Formula & Space group & System & Functional & Remark & Result & lab value \\
\hline
Li3PSe4 & I-42m & - & PBE+D4 & - & hole mass (harmonic mean over directions) 0.912 m_e & - \\
Zr2HfCN2(10-10) slab & P-3m1 & t_film = 5.6 Å & DFT-PBE & - & work function 3.53 eV & - \\
Na2PbO2 & P212121 & - & MACE-MPA-0+D3(BJ) (machine-learned potential) & - & formation energy -1.43 eV/atom & - \\
ordered In0.5Al0.5N & P3m1 & - & PET-OMat-S (machine-learned potential) & - & highest zone-centre vibration of the computed cell 693.5 cm⁻¹ & - \\
WZrGe2Si2(010) slab & Amm2 & t_film = 7.1 Å & DFT-PBE & - & surface energy 1.48 J/m2 & - \\
ordered GaAs0.75P0.25 & P-43m & - & MACE-MPA-0 (machine-learned potential) & - & bulk modulus 71 GPa & - \\
SnAg6Sb & Pmm2 & neutral antisite antimony on the silver sublattice (site 3 of 4), relative to the pure elements, supercell of 32 atoms & PET-MAD-S 1.6 (machine-learned potential) & - & formation energy 1.04 eV & - \\
CoYSrO4(100) slab & I4mm & t_film = 7.4 Å & DFT-PBEsol & - & density of states within about 0.2 eV of the Fermi level 0.382 states/eV per atom & - \\
B20 PtAl & P213 & (110) surface, 3.4 Å film & DFT (r2SCAN) & doubtful: it includes the strain energy of another functional's geometry & surface energy 1.74 J/m2 & - \\
ordered Sn0.5Ge0.5O2(110) slab & I41md & t_film = 4.7 Å & PBE+D3 & - & ionization energy 8.27 eV & - \\
Al3Cu2(010) slab & C2/m & t_film = 8.7 Å & PBE+D3(BJ) & doubtful: it includes the strain energy of another functional's geometry & surface energy 1.63 J/m2 & - \\
Ag3Cu & Pm-3m & - & DFT-PBEsol & - & volume 15.4 Å³/atom & - \\
1T-HfS2 & P-3m1 & sheet, 3 layers & HSE06@PBE & - & electron affinity 4.84 eV & - \\
ordered Cd0.75Hg0.25Te & P-43m & selenium-on-tellurium substitution, 1 out of 16 & PBE+D3(BJ) & doubtful: it includes the strain energy of another functional's geometry & substitution energy -0.29 eV & - \\
wurtzite InSb(11-20) slab & - & t_film = 9.4 Å & MS2 & doubtful: it includes the strain energy of another functional's geometry & surface energy 0.40 J/m2 & - \\
VMnLiO4 & Cmcm & nitrogen-on-oxygen substitution (4-fold site), 12.5% N doping & DFT-PBEsol & not the ground state & net spin moment of the cell 9 μB; largest spin moment on one atom 3.394 μB & - \\
half-Heusler PtScSb & - & hafnium-on-scandium substitution, 1 out of 16 & DFT (r2SCAN) & - & substitution energy 1.57 eV & - \\
Ta2Nb2SiN2 & F222 & - & MACE-MPA-0 (machine-learned potential) & - & volume 13.9 Å³/atom & - \\
RuTiBa2O6 & P4/mmm & hydrogen-on-oxygen substitution (next to 1 Ru and 1 Ti), 16.7% H doping & hybrid DFT (HSE06) & - & net spin moment of the cell 0.998 μB; largest spin moment on one atom 0.789 μB & - \\
Al2Ru2LaB & P4/mmm & - & DFT-PBEsol & - & density of states within about 0.4 eV of the Fermi level 0.410 states/eV per atom & - \\
PtPdTe4 & P21/c & neutral Te-on-Pt antisite, 24-atom cell, from the pure elements & DFT (LDA) & doubtful: it includes the strain energy of another functional's geometry & formation energy 2.16 eV & - \\
ordered Ga0.5Al0.5Sb0.25As0.75 & Pm & - & DFT-PBE & - & formation energy -0.33 eV/atom & - \\
SnHfS2Se2 & Pm & 2D form, 1L nanosheet & vdW-DF-C09 & doubtful: it includes the strain energy of another functional's geometry & formation energy -0.90 eV/atom & - \\
ordered Bi2S0.5Se2.5 & - & gallium-on-bismuth substitution (site 2 of 4) in a sheet, 1 out of 8 & DFT-PBEsol & - & lattice constant a 4.076 Å; lattice constant b 7.049 Å; height between the outermost atoms 7.012 Å; mean distance from the doped site to its 6 nearest neighbours 2.991 Å; change in area per atom -0.837 % & - \\
ordered Na0.5Li0.5NbO3 & R3 & zinc-on-lithium substitution, 1 out of 4 & LDA+U & doubtful & net spin moment of the cell 0.022 μB; largest spin moment on one atom 0.004 μB & - \\
ZrTiO4 & P21 & - & SevenNet-0 (machine-learned potential) & - & formation energy -3.17 eV/atom & ZrTiO4 (Pbcn): formation enthalpy = -2024.1 kJ/mol (298 K) \\
Bi2Sb4Te6Se3 & - & 2D form & hybrid DFT (HSE06) & - & electron affinity 4.51 eV & - \\
HgMnSeTe(11-20) slab & P3m1 & t_film = 8.8 Å & DFT-PBEsol & not the ground state & net magnetic moment 1.25 μB/atom & - \\
L12 AgPt3 & Pm-3m & - & EAM (force field) & - & volume 15.1 Å³/atom & volume = 14.83 Å³/atom (diffraction) \\
β-Si3N4 & P63/m & O substituting for N (site 1 of 2), 1 in 16 & DFT-PBEsol & - & substitution energy 1.01 eV & - \\
L12 FeNi3(111) slab & - & t_film = 6.1 Å & vdW-DF-cx & - & density of states within about 0.2 eV of the Fermi level 0.956 states/eV per atom; spin polarisation near the Fermi level -68.08 %; largest spin moment on one atom 3.041 μB & - \\
antiperovskite InLa3N & Pm-3m & - & DFT (r2SCAN) & - & density of states within about 0.4 eV of the Fermi level 0.494 states/eV per atom & - \\